DFT results

crystal, space group, method, result, experiment
Pt5Ga3, Pbam, r2SCAN, reflectivity at 450 nm 53 %; reflectivity at 550 nm 57 %; reflectivity at 633 nm 62 %; reflectivity at 650 nm 63 %, -
Ti3SeBr4Cl3, P3, r2SCAN+U+rVV10, magnetic moment 0.3 Bohr magnetons per atom, -
ScHfGa4, Immm, r2SCAN, first-neighbor distance r(Ga–Ga) 2.46 Å; minimum Sc–Ga interatomic distance 2.94 Å; minimum Hf–Ga interatomic distance 2.95 Å, -
RbAgUS3, Cmcm, r2SCAN+rVV10, VBM-referenced center of mass of the occupied U 5f partial DOS -0.93 eV; sulfur 3p occupation number per atom 4.7; VBM-referenced center of mass of the occupied S 3p partial DOS -3.10 eV, -
Ta4W3Rh, Pmmm, r2SCAN, "plasma frequency ωp 5.03 eV; root-mean-square Fermi velocity 5.19 ×10⁵ m/s; ρ0λ product 11.2 ×10⁻¹⁶ Ω m²; ωp,min 4.81 eV; highest plasma frequency ωp in any direction 5.40 eV; resistivity scaling figure of merit ρλ for the best axis 9.75 ×10⁻¹⁶ Ω m²", -
Sc3Zr3FeSb2, P-62m, r2SCAN, interband contribution to ε2 at 3 eV 13; interband contribution to ε2 at 5 eV 8.8, -
Ca2Rh2AsP, Pmc21, r2SCAN, E_form -1.1 eV atom⁻¹, -
LaSbSe, Imm2, r2SCAN+rVV10, unscreened free-carrier plasma energy ħω_p 1.91 eV; smallest principal Drude plasma energy ħω_p 0.16 eV; lowest-energy plasmon 14.16 eV; percentage of solar radiation absorbed by an opaque slab 50 %; visible light transmittance of a 10 nm film 58 %; spectral width of the hyperbolic regime 1.37 eV, -
C13H12N2O4, P21, r2SCAN+rVV10, minimum C–H interatomic distance 1.08 Å; minimum C–O interatomic distance 1.22 Å; minimum C–N interatomic distance 1.32 Å; first-neighbor distance r(C–C) 1.38 Å, -
Pb2CdS3, Imm2, r2SCAN+rVV10, energy above the hull (EAH) 41 meV per atom; cohesive energy 3.46 eV atom⁻¹; volumetric mass density 6.98 g/cm3; formation enthalpy with spin-orbit coupling -0.591 eV atom⁻¹, -
La2Sc2Si2O, I4/mmm, r2SCAN, lanthanum 5d occupation number per atom 2.1; occupied La 5d band center relative to the Fermi level -2.04 eV; lanthanum 4f occupation number per atom 0.1; occupied La 4f band center relative to the Fermi level -1.54 eV; scandium 3d occupation number per atom 1.7; occupied Sc 3d band center relative to the Fermi level -2.96 eV, -
K2NpSbTe4, P2/m, r2SCAN+rVV10, ΔE to next VB (same spin) 0.07 eV, -
LaNi3Al9, R32, r2SCAN, N_5d(EF) of La in states/(eV·La atom) 0.52; N_4f(EF) of La in states/(eV·La atom) 0.042; N_3d(EF) of Ni in states/(eV·Ni atom) 0.18; N_3p(EF) of Al in states/(eV·Al atom) 0.14, -
Ir4Pt, Immm, r2SCAN, ⟨ε2^inter⟩ (800–2500 nm) 73, -
Zr2Rh, Pnma, r2SCAN, "absorption cross section per particle volume (C_abs/V) for a small sphere immersed in water, 400 to 700 nm 13 μm²/μm³; absorption cross section per particle volume (C_abs/V) for a small sphere immersed in water, 700 to 1350 nm 4.9 μm²/μm³", -
Mg2Pd2Pt3, C2/m, r2SCAN, "absorption cross section per particle volume (C_abs/V) for a small sphere immersed in water, 400 to 700 nm 16 μm²/μm³; absorption cross section per particle volume (C_abs/V) for a small sphere immersed in water, 700 to 1350 nm 3.8 μm²/μm³", -
RbHSO4 (rubidium bisulfate), P21/c, r2SCAN, average volume of rubidium atoms by Bader partitioning 26.4 Å^3; average volume of hydrogen atoms by Bader partitioning 1.3 Å^3; average volume of sulfur atoms by Bader partitioning 3.7 Å^3; average volume of oxygen atoms by Bader partitioning 17.6 Å^3, -
Ba4Te3Se, Pmmm, r2SCAN+rVV10, E(VB) − E(VB−1) 0.00 eV, -
KAg2YF6, R3, r2SCAN, average volume of potassium atoms by Bader partitioning 19.2 Å^3; average volume of silver atoms by Bader partitioning 21.9 Å^3; average volume of yttrium atoms by Bader partitioning 12.6 Å^3; average volume of fluorine atoms by Bader partitioning 16.3 Å^3, -
CaPt4In, F-43m, r2SCAN, first-neighbor distance r(Pt–Pt) 2.68 Å; minimum Ca–Pt interatomic distance 3.15 Å; minimum Pt–In interatomic distance 3.15 Å, -
Cs2CeBr4Cl2, C2/m, r2SCAN+rVV10 shifted to the HSE06 gap, calculated blueshift of the absorption onset from the bandgap 0.22 eV; threshold energy for direct absorption of 10 per micrometer 3.00 eV; α_direct at λ = 589 nm 0.00 per μm; ideal PCE at 0.5 μm absorber thickness (direct transitions only) 6.4 %, -
Sr2MgS3, P-3m1, r2SCAN, E_form -2.1 eV atom⁻¹, -
K2Li2CeO4, C2/m, r2SCAN, b-axis electron effective mass 10 m0, -
Cu2U3O8(CO3)2(OH)2·4H2O, P-1, r2SCAN+U+rVV10, volume per atom 11 Å^3/atom, volume 11.38 Å³/atom (diffraction)